[DFT (LDA)] AlBN2 (space group P-4m2) (remark: doubtful): m_h* (harmonic average over directions) = 0.740 m0
[DFT-PBEsol] B4P3Sb (space group P3m1, #156), uniaxially strained by -0.5% along [1-100]: computed band gap = 0.0 eV
[PET-OMAD-S+D3(BJ) (machine-learned potential)] cubic RbMgCl3, ε_biax = +1% in the (110) plane: lowest zone-center optical phonon frequency (negative if imaginary) = 67.99 cm^-1
[OFR2] Pd3MgIn2 (space group P-3m1, #164): near-Fermi-level density of states (DOS, window half-width ≈ 0.4 eV) = 0.357 states/eV per atom, excess enthalpy over a mechanical mixture of Pm-3m PdIn and Pm-3m PdMg = -45.99 meV/atom
[DFT-PBEsol] Ga4AlN2As3 (space group R3m, #160), ε_biax = +0.5% in the (0001) plane: near-Fermi-level density of states (DOS, window half-width ≈ 0.2 eV) = 0.116 states/eV per atom, E_strain = 0.474 meV/atom, average in-plane normal stress (+ tensile, − compressive) = 0.836 GPa
[DFT-PBEsol] MnIr (space group Cmmm, #65) (remark: not the ground state): atomic volume = 12 Å³/atom; vs expt.: MnIr (P4/mmm): volume 13.53 Å³/atom (diffraction)
[DFT-PBEsol] Rh2CuV (space group Fm-3m, #225): formation enthalpy = -0.3 eV per atom
[DFT-HSE06] HfZrO4 (space group I-4m2, #119), pressure: 2.5 GPa: computed band gap = 5.5 eV
[HSEsol] RhPt2Sn (space group P4/mmm, #123) (remark: without LO-TO splitting): highest phonon wavenumber at q = 0 (without LO–TO splitting) = 218 cm^-1
[AK13] KAuO (space group I4/mmm, #139): electron effective mass = 0.52 m0
[PET-MAD-S 1.6 (machine-learned potential)] Sc4As3Te (space group Cmmm, #65): G_H = 55.21 GPa, Young's modulus (Voigt–Reuss–Hill average) = 134.4 GPa, max. Γ phonon freq. (computed cell) = 275.5 cm^-1, Voigt-Reuss-Hill Poisson ratio ν_VRH = 0.217, longitudinal sound speed in the polycrystalline material = 5.481 km s⁻¹, polycrystalline shear wave velocity = 3.293 km s⁻¹
[SG4] Pd3In (space group Pm-3m, #221): near-Fermi-level density of states (DOS, window half-width ≈ 0.2 eV) = 0.832 states/eV per atom, average electron speed at the Fermi level = 3.499 10⁵ m/s
[rVV10] Al2Ge4O11 (space group P-1, #2): D_calc = 3.636 g cm⁻³, mean nearest-neighbour distance = 1.765 Å, unit-cell edge length a = 5.335 Å, unit cell dimension b = 5.353 Å, c = 9.594 Å, average distance from the Ge site to its 4 nearest neighbors = 1.782 Å
[DFT-PBEsol] LuBiO4 (space group C2/c) (remark: doubtful): direction-averaged optical dielectric constant = 7.364, mean phonon thermal conductivity κ_ph at a temperature of 300 K = 3.664 W/m·K, isotopically pure lattice thermal conductivity κ_pure at 300 K, averaged over x, y and z = 3.665 W/m·K, long-wavelength refractive index n_∞ averaged over polarisation directions = 2.714
[PET-OMAD-S (machine-learned potential)] In2GaAs2Sb (space group P1, #1): atomic volume = 28 Å³/atom
[DFT-HSE06] Tl2HfBr6 (space group C2/m): atomic volume = 35 Å³/atom
[DFT-PBEsol] VTiSiC3 (space group P3m1): atomic volume = 11 Å³/atom
[PET-OMat-S (machine-learned potential)] MoCdInF6 (space group P312): G_H = 10.50 GPa, Young's modulus (Voigt–Reuss–Hill average) = 28.01 GPa, C11 = 60.54 GPa, C12 = 37.40 GPa, C13 = 19.68 GPa, C33 = 23.72 GPa
[GW (G0W0 from HSE06)] KRhSe2 (space group R-3m, #166), constrained to the RbRhSe2 lattice: computed E_g^dir = 2.203 eV
[DD-r²SCANH] InNbO4 (space group Pnc2, #30), ε_biax = +1.2% in the (001) plane: computed E_g^dir = 5.517 eV
[PET-OMAD-S (machine-learned potential)] Al3BP2As2 (space group Pmm2, #25): θ_D from elastic constants = 465.7 K
[DFT-PBEsol] Ba3P2S8 (space group R-3m, #166): computed E_g^dir = 1.460 eV
[DFT-PBEsol] C49 HfGe2, uniaxially strained by +1% along [001]: atomic volume = 17 Å³/atom; vs expt.: unstrained HfGe2 (Cmcm): volume 18.03 Å³/atom (diffraction)
[PET-OMat-S (machine-learned potential)] MoSi2-type AlAu2: atomic volume = 17 Å³/atom
[DFT (LDA)] body-centered cubic Au: near-Fermi-level density of states (DOS, window half-width ≈ 0.2 eV) = 0.272 states/eV per atom, average electron speed at the Fermi level = 14.26 10⁵ m/s, ħω_p (directional average) = 9.361 eV, orientation-averaged ρλ product = 8.027 10⁻¹⁶ Ω m²; vs expt.: Au (phase not stated): plasma energy 9.03 eV (Drude parameter)
[SG4] alpha-VIr (space group Cmmm, #65) (remark: without LO-TO splitting): highest phonon wavenumber at q = 0 (without LO–TO splitting) = 340 cm^-1
[DFT-PBEsol] SrAg2In (space group F-43m, #216): formation enthalpy = -0.1 eV per atom
[DFT-HSE06] RbAuS (space group Cmcm, #63): computed band gap = 2.8 eV
[DFT-r2SCAN] LaSeF (space group R-3m) (remark: without LO-TO splitting): highest phonon wavenumber at q = 0 (without LO–TO splitting) = 371 cm^-1
[OFR2] RbKAuAs (space group Ama2, #40): electron effective mass = 0.34 m0
[DFT-PBEsol] NaRbK2OI2 (space group I4mm, #107): atomic volume = 33 Å³/atom
[DFT-r2SCAN] LiCa2PSe (space group P4/mmm, #123): m_h* (harmonic average over directions) = 0.381 m0